According to DFT-PBEsol, Nb₂WZn (space group No. 123) has an incompressibility of 197 GPa.
According to rVV10, MoSnS2Se2 (space group Pm) has an incompressibility of 35 GPa.
According to MACE-MPA-0 (machine-learned potential), La₂Co₄AsP₃ (space group No. 38) has an incompressibility of 109 GPa.
According to PET-MAD-S 1.6 (machine-learned potential), CsLaTe₂ (space group No. 166) has an incompressibility of 24 GPa.
According to PET-OMat-S (machine-learned potential), Ta₄InGeN₂ (space group No. 187) has an incompressibility of 159 GPa.
At the DFT-PBEsol level, Al8Ge (space group I4/mmm) shows an incompressibility of 80 GPa.
According to DFT-PBEsol, YZr₃Co₆Al₂ (space group No. 160) has an incompressibility of 160 GPa.
According to DFT (LDA), B2 YZn (space group Pm-3m) has an incompressibility of 73 GPa. Measurements on it find a bulk modulus of 64.2 GPa (single crystal, from single-crystal elastic constants).
At the DFT-PBEsol level, Hg₃MgS₂Se₂ (space group No. 35) shows an incompressibility of 54 GPa.
At the PET-OMat-S (machine-learned potential) level, Sc2TeSe (space group R3m) shows an incompressibility of 72 GPa.
According to PET-OMAD-S (machine-learned potential), Sc₄As₃Se (space group No. 221) has an incompressibility of 90 GPa.
At the MACE-MPA-0 (machine-learned potential) level, Cu₈PdPt (space group No. 83) shows an incompressibility of 147 GPa.
According to PET-MAD-S 1.6 (machine-learned potential), Mo2AsP (space group Pmn21) has an incompressibility of 172 GPa.
At the DFT-PBEsol level, GeB₂ZrS₃O₃ (space group No. 1) shows an incompressibility of 43 GPa.
According to SevenNet-l3i5 (machine-learned potential), Sr₂Hf₃O₈ (space group No. 12) has an incompressibility of 110 GPa.
At the PET-OMat-S (machine-learned potential) level, Al5P3AsSb (space group R3m) shows an incompressibility of 69 GPa.
At the SevenNet-0+D3(BJ) (machine-learned potential) level, Mg4CdZnO6 (space group C2/m) shows an incompressibility of 151 GPa.
At the DFT-PBEsol level, HfThF₈ (space group No. 119) shows an incompressibility of 61 GPa.
At the DFT-HSE06 level, HgSbAs (space group No. 156) shows an incompressibility of 13 GPa.
According to DFT-PBEsol, Nb4CN3 (space group Amm2) has an incompressibility of 324 GPa.
At the SevenNet-l3i5+D3(BJ) (machine-learned potential) level, Sc₃H₂FBr₃I₃ (space group No. 8) shows an incompressibility of 28 GPa.
At the DFT-HSE06 level, NbW₃ (space group No. 123) shows an incompressibility of 290 GPa.
At the DFT-HSE06 level, TaVPt₆ (space group No. 65) shows an incompressibility of 268 GPa.
According to PET-OMAD-S (machine-learned potential), Sr₂PdTeO₆ (space group No. 12) has an incompressibility of 112 GPa.